## MoCuZn2 [P4/mmm]
HISS results
lowest zone-centre optic mode frequency (negative when imaginary): 111.9 cm⁻¹

## CsAlTe2 [Ama2]
HSE06+BSE results
binding energy of the lowest Q = 0 exciton: 0.900 eV

## AuAlSiSe4 [#82]
PBEsol results
electron effective mass: 0.16 m_0

## PbTiS2Se2 [#156]
r2SCAN+rVV10 results
crystal density: 5.612 g/cm³
nearest-neighbor distance averaged over all atoms: 2.600 Å
unit-cell edge length a: 3.688 Å
unit-cell parameter c: 23.97 Å
average Pb-site bond length (6 nearest neighbors): 2.707 Å

## alpha-MoB, +1.6% biaxial (100) strain at constant perpendicular cell length
r2SCAN results
lowest zone-centre optic mode frequency (negative when imaginary): 151.9 cm⁻¹

## Sr2GeSe4 [Ama2]
PBEsol results
ΔHf: -1.31 eV atom⁻¹

## PrCoCuB2 [#22]
PBEsol+SOC results
remark: doubtful: the cell and its end members may not have kept one structure
formation energy referenced to the I4/mmm phases of PrCo2B2 and PrCu2B2: 133.4 meV/atom

## TaW2 [#65]
PBEsol results
average volume per atom: 16.2 A^3/atom

## In5AlN4As2 [P3m1]
WC results
density of states N(E) averaged over approximately EF ± 0.4 eV: 0.163 states/eV per atom

## CsRbBi2S4 [#5], under +2.4% shear between [100] and [010]
r2SCAN results
lowest zone-centre optic mode frequency (negative when imaginary): 31.33 cm⁻¹

## MgPo [F-43m]
OFR2 results
hole effective mass (harmonic mean over directions): 0.279 m_0

## Zn4S2SeTe [#8]
TASK results
electron effective mass: 0.22 m_0

## YWN3 [#161]
HSE06 results
computed minimum direct band gap: 2.598 eV

## Sc2WB6 [#191]
r2SCAN results
phonon-limited basal-plane resistivity at room temperature: 11.93 μΩ-cm
phonon-limited electrical resistivity ρc at room temperature: 15.17 μΩ-cm
electron-phonon coupling strength λ: 0.247
mean free path of electrons at room temperature: 25.02 nm

## TiPt2S3Se3 [Cm], -2.25% biaxial strain in the (001) plane
r2SCAN+D3(BJ) results
remark: without LO-TO splitting
highest Γ-point phonon frequency: 411 cm⁻¹

## YAs2P [#6]
r2SCAN results
density of states N(E) averaged over approximately EF ± 0.2 eV: 0.040 states/eV per atom

## diamond cubic Pb
revTPSS results
average volume per atom: 41.5 A^3/atom
observed: Pb (Fm-3m): volume 30.32 Å³/atom (diffraction)

## TaNb3Se2 [P4mm], +3% biaxial strain in the (001) plane, other dimensions held
r2SCAN+D3(BJ) results
computed electronic band gap: 0.00 eV

## CaNbP [#129]
r2SCAN results
crystal density: 4.511 g/cm³
nearest-neighbor distance averaged over all atoms: 2.760 Å
unit-cell edge length a: 3.975 Å
unit-cell parameter c: 7.641 Å
average Nb-site bond length (8 nearest neighbors): 2.735 Å

## CsZnBiF6 [#149], -1.5% biaxial (10-10) strain at constant perpendicular cell length
r2SCAN results
lowest zone-centre optic mode frequency (negative when imaginary): -66.95 cm⁻¹
mean electronic dielectric constant ε∞: 2.241
polarization-averaged long-wavelength refractive index: 1.497

## TiTaPtAl5 [#25]
mBEEF results
density of states N(E) averaged over approximately EF ± 0.2 eV: 0.471 states/eV per atom

## Sn7Ge6Pb3 [#6]
r2SCAN results
average distance from Pb to its 4 nearest neighbors: 2.805 Å

## SnGeN2 [#194]
HSE06 results
ΔHf: 0.53 eV atom⁻¹

## SnGeHfO6 [P312]
optB88-vdW results
computed minimum direct band gap: 1.538 eV